LiFe(AsO4)(OH) (P-1): theory against experiment

Volume. Calculations give 10.25 Å³/atom with r²SCAN+rVV10, 10.43 Å³/atom with r²SCAN+U and 10.28 Å³/atom with r²SCAN+U+rVV10. Measurements give 10.33 Å³/atom (120 K, diffraction).